First-principles data

Q: What does PBEsol give for rock-salt CsCl (Fm-3m)?
A: The a-axis lattice constant is 6.901 Å, the D_calc is 3.403 g/cc, the mean nearest-neighbour (NN) spacing is 3.450 Å, the minimum distance from Cl to its nearest neighbors is 3.450 Å and the maximum first-shell Cl–neighbour separation r_max is 3.450 Å.
Experiment gives it a = 7.11 Å (β (B1, rock-salt), high-temperature phase, above 730 K) and a density of 3.23 g/cm³ (halite type, high-temperature phase).

Task: estimate the PBEsol result for TaIrCo2 (P4/mmm).
Answer: a-axis lattice constant 3.721 Å, unit cell dimension c 3.666 Å, D_calc 16.06 g/cc and mean nearest-neighbour (NN) spacing 2.612 Å

Task: estimate the PBE result for rhombohedral BiFeO3 (at 7.5 GPa).
Answer: a-axis lattice constant 5.543 Å, unit cell dimension c 13.48 Å, D_calc 8.692 g/cc, mean nearest-neighbour (NN) spacing 2.017 Å, minimum distance from O to its nearest neighbors 1.938 Å and maximum first-shell O–neighbour separation r_max 2.413 Å
When BiFeO3 (R3c) at ambient pressure is measured, the density is 8.37 g/cm³. When BiFeO3 (R3c) at ambient pressure is measured, a = 5.58, c = 13.857 Å (powder X-ray diffraction).

Task: estimate the PBE result for gamma-Li3AsO4 (-0.75% (001) biaxial strain).
Answer: a-axis lattice constant 10.81 Å, lattice parameter b 6.295 Å, unit cell dimension c 5.176 Å, D_calc 3.012 g/cc, mean nearest-neighbour (NN) spacing 1.808 Å and minimum distance from As to its nearest neighbors 1.717 Å
In the lab, Li3AsO4 (Pnma) shows a = 10.76 Å (X-ray powder diffraction, on the paper's own axes). In the lab, unstrained Li3AsO4 (orthorhombic, Pnma) shows a density of 3.07 g/cm³.

Task: estimate the PBE result for TbY2O4Cl (P4/mmm) (at 3 GPa).
Answer: a-axis lattice constant 3.878 Å, unit cell dimension c 8.704 Å, D_calc 5.534 g/cc, mean nearest-neighbour (NN) spacing 2.338 Å and average distance from the Tb site to its 8 nearest neighbors 2.384 Å

Q: What does PBE give for LiGaSe2 (Fdd2)?
A: The a-axis lattice constant is 8.385 Å, the lattice parameter b is 8.387 Å, the unit cell dimension c is 11.01 Å, the D_calc is 4.025 g/cc and the mean nearest-neighbour (NN) spacing is 2.480 Å.
Experiment gives LiGaSe2 (Pna21) a density of 4.24 g/cm³ (single crystal, calculated from X-ray cell).

Task: estimate the PBE result for Al5PAs2Sb2 (Cm) (-1.2% uniaxial strain along [001]).
Answer: a-axis lattice constant 13.74 Å, lattice parameter b 4.170 Å, unit cell dimension c 10.07 Å, D_calc 3.687 g/cc, mean nearest-neighbour (NN) spacing 2.484 Å and minimum distance from Sb to its nearest neighbors 2.641 Å

Task: estimate the PBEsol result for ordered In0.4Ga0.6P0.4As0.6 (Imm2) (-1.5% axial strain in the [001] direction).
Answer: a-axis lattice constant 4.063 Å, lattice parameter b 4.084 Å, unit cell dimension c 28.42 Å, D_calc 5.110 g/cc, mean nearest-neighbour (NN) spacing 2.446 Å and minimum distance from Ga to its nearest neighbors 2.394 Å

Q: What does PBE give for TiMoSi4 (Amm2)?
A: The a-axis lattice constant is 3.567 Å, the lattice parameter b is 3.489 Å, the unit cell dimension c is 13.79 Å, the D_calc is 4.959 g/cc and the mean nearest-neighbour (NN) spacing is 2.500 Å.

Q: What does PBE+D3(BJ) give for GaTaAs2I2 (Pm) (at 1 GPa)?
A: The a-axis lattice constant is 5.983 Å, the lattice parameter b is 3.715 Å, the unit cell dimension c is 6.720 Å, the D_calc is 7.281 g/cc, the mean nearest-neighbour (NN) spacing is 2.653 Å and the mean first-shell distance ⟨R⟩ for the I site is 2.933 Å.

Task: estimate the PBE result for scandium indium oxide (ScInO3) (P63/mmc).
Answer: a-axis lattice constant 3.466 Å, unit cell dimension c 12.72 Å, D_calc 5.214 g/cc and mean nearest-neighbour (NN) spacing 2.106 Å

Task: estimate the PBEsol result for IrCo2 (P-3m1) (-1.2% uniaxial strain along [0001]) (remark: not the ground state).
Answer: a-axis lattice constant 2.602 Å, unit cell dimension c 6.060 Å, D_calc 14.49 g/cc, mean nearest-neighbour (NN) spacing 2.457 Å, minimum distance from Ir to its nearest neighbors 2.579 Å and maximum first-shell Ir–neighbour separation r_max 2.602 Å

Q: What does PBEsol give for HfZrTi2O8 (P-4m2)?
A: The a-axis lattice constant is 3.882 Å, the unit cell dimension c is 10.09 Å, the D_calc is 5.390 g/cc and the mean nearest-neighbour (NN) spacing is 1.979 Å.

Q: What does PBE give for rhombohedral Sb (+1.2% axial strain in the [0001] direction)?
A: The a-axis lattice constant is 4.358 Å, the D_calc is 6.364 g/cc, the mean nearest-neighbour (NN) spacing is 2.943 Å, the minimum distance from Sb to its nearest neighbors is 2.943 Å, the maximum first-shell Sb–neighbour separation r_max is 2.943 Å and the mean ε_trans is -0.230 %.
As measured, unstrained Sb (grey, rhombohedral, R-3m) has a = 4.308 Å. As measured, unstrained Sb (rhombohedral, R-3m) has a density of 6.7 g/cm³ (293 K).

Q: What does PBE give for A15 Mo3Si?
A: The a-axis lattice constant is 4.906 Å, the D_calc is 8.883 g/cc and the mean nearest-neighbour (NN) spacing is 2.526 Å.
As measured, it has a = 4.89 Å (cubic) and a density of 8.7 g/cm³ (A15).

Task: estimate the PBE result for δ2-MoN (-0.75% (11-20) biaxial strain).
Answer: a-axis lattice constant 2.850 Å, unit cell dimension c 5.643 Å, D_calc 9.142 g/cc, mean nearest-neighbour (NN) spacing 2.170 Å, minimum distance from Mo to its nearest neighbors 2.170 Å and maximum first-shell Mo–neighbour separation r_max 2.172 Å
When unstrained MoN (phase not stated) is measured, the density is 9180 kg/m³.